DFT results

According to PBEsol, Al₂InScO₆ (P3̄m1, #164) has a cell parameter a of 3.240 Å, a c-axis length of 11.70 Å, a crystal density of 4.836 g cm⁻³, a mean nearest-neighbor separation of 1.925 Å and a minimum atomic pair distance r_min of 1.860 Å. At the r²SCAN+D3(BJ) level, Hf₃S₂Se₂Te₂ (C2, #5) shows a cell parameter a of 6.550 Å, a lattice parameter b of 11.34 Å, a c-axis length of 6.544 Å, a crystal density of 6.933 g cm⁻³, a mean nearest-neighbor separation of 2.636 Å and a β (conventional cell) of 93.67 deg. According to PBE, Cd₃SeTe₂ (Cm, #8) has a cell parameter a of 7.925 Å, a lattice parameter b of 13.76 Å and a c-axis length of 4.584 Å. According to PBEsol, ordered Ge₀.₉Si₀.₁ (Cm, #8) has a cell parameter a of 6.926 Å, a lattice parameter b of 20.00 Å and a c-axis length of 4.009 Å. At the PBE level, SnGe₃Si₈ (P3m1, #156) shows a cell parameter a of 3.986 Å and a c-axis length of 19.55 Å. At the PBE level, InCuSSe (R3m, #160) shows a cell parameter a of 4.023 Å and a c-axis length of 20.11 Å. According to PBE, SrNi2As2 (I4/mmm) (under +3% of biaxial strain in the (001) plane (on the ordered crystal's own axes)) has a cell parameter a of 4.279 Å and a c-axis length of 10.16 Å. Experiment gives unstrained SrNi2As2 (ThCr2Si2-type tetragonal, I4/mmm) a = 4.154, c = 10.29 Å (300 K). At the r²SCAN+D3(BJ) level, P on the Se site (P(Se)) (site 5 of 8) in Ti₂ZrHfSe₈ (P3m1, #156) (12.5% P) shows a cell parameter a of 3.663 Å, a c-axis length of 23.78 Å, a mean dopant-site bond length (CN = 3) of 2.473 Å and a relative variation of the volume per atom of -2.307 %. According to LDA, LiAgS (Cmcm, #63) has a cell parameter a of 4.544 Å, a lattice parameter b of 6.418 Å, a c-axis length of 7.110 Å, a crystal density of 4.704 g cm⁻³, a mean nearest-neighbor separation of 2.369 Å and a minimum atomic pair distance r_min of 2.351 Å. According to PBE, ordered Ge₀.₃Si₀.₇ (C2, #5) has a cell parameter a of 12.39 Å, a lattice parameter b of 5.544 Å and a c-axis length of 8.764 Å. According to r²SCAN+D3(BJ), ordered SnS₁.₅Se₀.₅ (P2₁/m, #11) has a cell parameter a of 8.778 Å, a lattice parameter b of 3.702 Å, a c-axis length of 8.847 Å, a crystal density of 4.773 g cm⁻³, a mean nearest-neighbor separation of 2.580 Å and a β (conventional cell) of 93.20 deg. According to PBE, SrZrO3 (Imma) has a cell parameter a of 5.865 Å, a lattice parameter b of 8.232 Å and a c-axis length of 5.870 Å. At the PBE level, NiCoFe₂ (P4/mmm, #123) shows a cell parameter a of 2.908 Å. At the PBEsol level, Cl on the S site (Cl(S)) (next to 3 Mg and 1 Zn) in ZnCdMg₂S₄ (Pm, #6) (1 in 16) shows a cell parameter a of 6.963 Å, a lattice parameter b of 3.986 Å, a c-axis length of 6.923 Å, a mean dopant-site bond length (CN = 4) of 2.824 Å and a relative variation of the volume per atom of 1.886 %. According to PBEsol, Cs2Mg2Br3I3 (Pm) has a cell parameter a of 7.836 Å, a lattice parameter b of 6.705 Å, a c-axis length of 7.873 Å, a crystal density of 4.285 g cm⁻³, a mean nearest-neighbor separation of 2.972 Å and a β (conventional cell) of 118.9 deg. According to PBE, LaAsO₃ (P2₁/m, #11) has a cell parameter a of 4.462 Å, a lattice parameter b of 5.405 Å, a c-axis length of 6.293 Å, a crystal density of 5.958 g cm⁻³, a mean nearest-neighbor separation of 1.956 Å and a β (conventional cell) of 105.9 deg. Experimentally, LaAsO3 (P21/m) has a = 4.429, b = 5.314, c = 6.228 Å (single crystal, on the paper's own axes). According to r²SCAN, W₃Nb₃C₅ (Cm, #8) has a cell parameter a of 5.415 Å, a lattice parameter b of 9.404 Å, a c-axis length of 5.366 Å, a crystal density of 11.52 g cm⁻³, a mean nearest-neighbor separation of 2.121 Å and a β (conventional cell) of 110.0 deg. According to PBEsol, GaNaTe₂ (I4/mcm, #140) has a cell parameter a of 8.085 Å, a c-axis length of 6.745 Å, a crystal density of 5.241 g cm⁻³, a mean nearest-neighbor separation of 2.832 Å and a minimum atomic pair distance r_min of 2.652 Å. Experimentally, GaNaTe2 (I4/mcm) has a = 8.22 Å. According to PBEsol, Ti₃Si₃N₈ (P6̄, #174) has a cell parameter a of 8.022 Å and a c-axis length of 3.031 Å. At the r²SCAN level, SnSi₄C₂Ge₃ (Cm, #8) shows a cell parameter a of 12.22 Å, a lattice parameter b of 3.660 Å and a c-axis length of 9.003 Å. According to PBE, galena (lead(II) sulfide) (Fm3̄m, #225) has a cell parameter a of 6.000 Å, a crystal density of 7.358 g cm⁻³, a mean nearest-neighbor separation of 3.000 Å and a minimum atomic pair distance r_min of 3.000 Å. In the lab, it shows a = 5.91 Å (cubic) and a density of 7500 kg/m³ (cubic, 299 K). According to PBE, magnesium silicon nitride (R3̄m, #166) has a cell parameter a of 2.851 Å, a c-axis length of 14.69 Å, a crystal density of 3.876 g cm⁻³, a mean nearest-neighbor separation of 1.999 Å and an average distance between Mg and its 6 nearest neighbours of 2.174 Å. In experiments on it, a = 2.838, c = 14.558 Å (powder). In experiments on MgSiN2 (Pna21), the density is 3.12 g/cm³ (X-ray density, X-ray powder diffraction). According to r²SCAN, Pb on the Al site (Pb(Al)) (site 2 of 3) in Al₃Ga₃N₅P (P3m1, #156) (1 in 9) has a cell parameter a of 3.278 Å, a c-axis length of 16.41 Å, a mean dopant-site bond length (CN = 4) of 2.449 Å and a relative variation of the volume per atom of 3.949 %. According to PBEsol, Se substituting for As (site 1 of 4) in GaAlAs2 (Cm) (under -0.8% of biaxial strain in the (100) plane ({0001} on the underlying hexagonal axes), 25% Se) (remark: doubtful) has a cell parameter a of 15.05 Å.